{"formula": "Ti2ZrS6", "sg": "P-3m1", "case": "Bi substituting for Zr, 1 in 4", "xc": "PBE+D3(BJ)", "remark": "doubtful", "c [Å]": 16.63}
{"formula": "tetragonal PbTiO3", "sg": "P4mm", "xc": "DFT (PBEsol)", "remark": "doubtful", "c [Å]": 4.189, "experiment": "a = 3.896, c = 4.136 Å (tetragonal perovskite type)"}
{"formula": "B2CTe", "sg": "R3m", "case": "Se_Te, 1/7 substitution", "xc": "rVV10", "remark": "doubtful", "c [Å]": 18.54}
{"formula": "trigonal Se", "sg": "P3121", "case": "Sb substituting for Se, 1 in 27", "xc": "DFT (PBE)", "remark": "doubtful: the k-mesh, or the interpolation on it, may be too coarse", "c [Å]": 5.100, "relative change in volume per atom [%]": -3.001}
{"formula": "GeSi3O8", "sg": "P-4", "case": "Ga substituting for Si (site 2 of 2), 1 in 6", "xc": "DFT (PBE)", "c [Å]": 7.687, "average distance from the impurity site to the 4 nearest atoms [Å]": 1.843, "relative change in volume per atom [%]": 3.024}
{"formula": "In2CTe", "sg": "R3m", "case": "P_C, 1/7 substitution", "xc": "DFT (PBE)", "remark": "doubtful", "c [Å]": 22.17, "relative change in volume per atom [%]": 3.627}
{"formula": "ordered BeBr0.5Cl1.5", "sg": "Cm", "xc": "r2SCAN+D3(BJ)", "remark": "doubtful", "c [Å]": 5.255}
{"formula": "PdSeS", "sg": "P2_1/c", "xc": "DFT (PBEsol)", "remark": "doubtful", "c [Å]": 7.395}
{"formula": "WRe2O9", "sg": "P4/mmm", "case": "N substituting for O (site 1 of 4), 11.1% N", "xc": "r2SCAN meta-GGA", "remark": "doubtful", "c [Å]": 11.96, "average distance from the impurity site to the 2 nearest atoms [Å]": 1.955, "relative change in volume per atom [%]": 4.206}
{"formula": "CuAu-ordered Ga0.5Al0.5N", "sg": "P-4m2", "case": "Si_N, dopant: Si, 25%", "xc": "DFT (PBE)", "c [Å]": 4.814, "average distance from the impurity site to the 4 nearest atoms [Å]": 2.335, "relative change in volume per atom [%]": 22.52}
{"formula": "scandia (Sc2O3)", "sg": "R-3c", "case": "Sn_Sc, dopant: Sn, 25%", "xc": "DFT (PBEsol)", "remark": "doubtful", "c [Å]": 14.14}
{"formula": "CuPt-ordered Ga2AsSb", "sg": "R3m", "case": "Te substituting for Sb, 1 in 7", "xc": "DFT (PBEsol)", "remark": "doubtful", "c [Å]": 20.51}
{"formula": "SnCuO2", "sg": "P4mm", "xc": "rVV10", "remark": "doubtful", "c [Å]": 4.208, "average interlayer spacing [Å]": 4.208}
{"formula": "α-quartz germania", "case": "In_Ge, dopant: In, 11.1%", "xc": "DFT (PBE)", "c [Å]": 5.807, "average distance from the impurity site to the 4 nearest atoms [Å]": 2.049, "relative change in volume per atom [%]": 3.839}
{"formula": "BeF2", "sg": "P6222", "xc": "r2SCAN meta-GGA", "remark": "doubtful", "c [Å]": 5.335, "experiment": "a = 4.9, c = 5.38 Å (diffraction)"}
{"formula": "ZrMo2", "sg": "I41/amd", "case": "Sc substituting for Zr, under -0.8% of biaxial strain in the (001) plane, 25% Sc", "xc": "DFT (PBEsol)", "remark": "doubtful: differences from other cells or methods may come from unequal k-meshes, smearings or other settings", "c [Å]": 7.597, "average distance from the impurity site to the 16 nearest atoms [Å]": 3.148, "relative change in volume per atom [%]": -0.263}
{"formula": "SnF4", "sg": "I4/mmm", "case": "In substituting for Sn, 1 in 5", "xc": "r2SCAN+D3(BJ)", "remark": "doubtful", "c [Å]": 7.915}
{"formula": "ordered Si2.5Ge1.5C", "sg": "Cm", "case": "P_C (site 1 of 2), 1/6 substitution", "xc": "DFT (PBEsol)", "remark": "doubtful", "c [Å]": 15.15}
{"formula": "ordered Al0.75In0.25", "sg": "R-3m", "case": "Sn_In, 25% Sn-doped, under -1.5% (111) epitaxial strain", "xc": "DFT (PBE)", "remark": "doubtful: differences from other cells or methods may come from unequal k-meshes, smearings or other settings", "c [Å]": 7.592, "average distance from the impurity site to the 12 nearest atoms [Å]": 3.011, "relative change in volume per atom [%]": 1.741}
{"formula": "InAlAsSb", "sg": "R3m", "case": "Mg substituting for In, 1 in 7", "xc": "DFT (PBE)", "remark": "doubtful", "c [Å]": 21.44}
{"formula": "Mo2S2SeTe", "sg": "P3m1", "case": "Bi substituting for Se, 1 in 4", "xc": "PBE+D3(BJ)", "remark": "doubtful", "c [Å]": 12.51}
{"formula": "Y2Pt2BiSb", "sg": "R3m", "case": "Pb substituting for Sb, 1 in 4", "xc": "DFT (PBE)", "remark": "doubtful", "c [Å]": 23.21}
{"formula": "ordered In0.75Ga0.25P0.5As0.5", "sg": "R3m", "case": "Se_As (next to 3 Ga and 1 In), 1/8 substitution", "xc": "r2SCAN meta-GGA", "remark": "doubtful", "c [Å]": 40.95}
{"formula": "titanium dioxide (TiO2)", "sg": "I4/mmm", "case": "In_Ti, dopant: In, 25%", "xc": "DFT-LDA", "c [Å]": 3.805, "average distance from the impurity site to the 4 nearest atoms [Å]": 2.010, "relative change in volume per atom [%]": 7.560}
{"formula": "aluminum antimonide (AlSb)", "sg": "I-4m2", "case": "Sn_Al, 6.25% Sn-doped, under -1.5% (001) epitaxial strain", "xc": "DFT-LDA", "remark": "doubtful", "c [Å]": 6.291}
{"formula": "carbon (C)", "sg": "Fmmm", "case": "P_C, 1/48 substitution", "xc": "r2SCAN+rVV10", "remark": "doubtful: the cells may differ in a second way, such as a distortion that only some of them made, so their differences needn't come from the stated change", "c [Å]": 6.645, "relative change in volume per atom [%]": 1.405}
{"formula": "W2SeTe3", "sg": "Pm", "case": "Nb substituting for W (site 2 of 4), 25% Nb", "xc": "r2SCAN+D3(BJ)", "remark": "doubtful", "c [Å]": 14.07}
{"formula": "ordered HfSiSe0.5S0.5", "sg": "P4mm", "xc": "DFT (PBEsol)", "remark": "doubtful", "c [Å]": 8.215}
{"formula": "silica (SiO2)", "sg": "R32", "case": "Sb_Si, 1/9 substitution", "xc": "DFT (PBE)", "c [Å]": 7.821, "average distance from the impurity site to the 4 nearest atoms [Å]": 1.993, "relative change in volume per atom [%]": 5.089}
{"formula": "SnPtS2Se2", "sg": "P3m1", "case": "Te_S (next to 3 Pt), 1/8 substitution", "xc": "PBE+D3(BJ)", "remark": "doubtful", "c [Å]": 10.66, "relative change in volume per atom [%]": 1.958}
{"formula": "InGa3AlSb5", "sg": "Cm", "case": "Te substituting for Sb (next to 1 Ga and 3 In), 1 in 15", "xc": "DFT (PBE)", "remark": "doubtful", "c [Å]": 18.34}
{"formula": "Sc3In2GaN6", "sg": "P3m1", "xc": "DFT (PBEsol)", "remark": "doubtful", "c [Å]": 15.80}